First-principles data

Compound & Symmetry & System & Theory & Atomic volume [A^3/atom] & experimental value \\
\hline
famatinite (Cu$_{3}$SbS$_{4}$) & - & +1% [001] uniaxial strain & DFT (PBEsol) & 19.0 & unstrained Cu3SbS4 (I-42m): volume 19.49 Å³/atom (diffraction) \\
lutetium nickel indium silicide Lu$_{2}$Ni$_{4}$InSi$_{3}$ & #115 & - & r2SCAN meta-GGA & 15.3 & - \\
Ge3AsO4F3 & R3 & at 4 GPa & DFT (PBEsol) & 14.0 & - \\
cesium potassium indium fluoride CsKIn$_{2}$F$_{6}$ & #146 & - & DFT (PBEsol) & 19.4 & - \\
Cu-Al compound CuAl$_{3}$ & #194 & - & r2SCAN meta-GGA & 15.4 & - \\
Cd$_{3}$PbS$_{2}$Te$_{2}$ & #6 & - & MACE-MPA-0 (machine-learned potential) & 32.9 & - \\
lanthanum iridium oxide La$_{2}$IrO$_{5}$ & #87 & 2.5 GPa & PET-OMAD-S (machine-learned potential) & 14.5 & - \\
Co-Pt-Ga compound Co$_{2}$PtGa$_{3}$ & #123 & - & r2SCAN meta-GGA & 12.6 & - \\